DFT results

TiZrBa2O6 (space group Fm-3m, No. 225)
functional: r²SCAN
volume per atom: 14 Å3/atom

Al8Cu4Ni2RuIr (space group Immm, No. 71)
functional: SevenNet-0 (machine-learned potential)
volume per atom: 13 Å3/atom

vulcanite CuTe (space group Pmmn)
functional: r²SCAN+D3(BJ)
volume per atom: 22 Å3/atom
measured: volume 21.37 Å³/atom (diffraction)

AlInSc4N6 (space group C2/m, No. 12)
functional: PBE
volume per atom: 11 Å3/atom